formula, symmetry, case, functional, remark, result, measured
FeNiHf2O6, R3, -, SevenNet-0 (machine-learned potential), -, lowest optical phonon at the zone centre (negative if imaginary) 98.66 cm⁻¹, -
Au3Mg, I4/mmm, +2% uniaxial deformation along [001], HSE06, -, volume 17.4 Å³ per atom, unstrained Au3Mg (Cmcm): volume 16.92 Å³/atom (diffraction)
Sn3Si2GeN8, Cm, -, r²SCAN, without LO-TO splitting, highest zone-center phonon 889 cm⁻¹, -
Ti2W2Co2NiPt, Cmmm, "+1% (001) biaxial strain, out-of-plane dimension fixed", mBEEF, -, density of states within about 0.2 eV of the Fermi level 0.897 states/eV per atom, -
C5FeTe5, C2/c, -, r2SCAN+rVV10, -, hole mass (harmonic mean over directions) 0.600 m_e, -
Y3NiZn2Al3, P-62m, -, r²SCAN, -, lattice constant a 6.989 Å; lattice constant c 4.144 Å; density 5.088 g/cm³; mean distance to the nearest neighbour 2.717 Å; shortest distance from Zn to its first shell of neighbours 2.776 Å; longest distance from Zn to its first shell of neighbours 2.970 Å, -
Cr2NiCu, P4/mmm, using the Cr2PtCu cell parameters, HSE12, -, calculated band gap 0.00 eV, -
VSnS3Se, P3m1, -, PBEsol+SOC, "doubtful: the run may have ended in a false, metastable or unconverged electronic or spin state", largest spin moment on one atom 0.974 μB, -
UNiP2, P4/nmm, biaxially strained by +1% in the (001) plane, r²SCAN, -, density of states within about 0.2 eV of the Fermi level 0.664 states/eV per atom; spin polarisation near the Fermi level 63.91 %; largest spin moment on one atom 1.693 μB, -
LaNiCu2, R3m, -, PBEsol, -, formation energy -0.18 eV per atom, -
Lu2Te3, R-3m, -, MGGAC, -, hole mass (harmonic mean over directions) 0.481 m_e; median energy of the optical transitions 4.799 eV, -
Hf5SSe4Te5, P3m1, -, LDA, -, density of states within about 0.4 eV of the Fermi level 0.256 states/eV per atom, -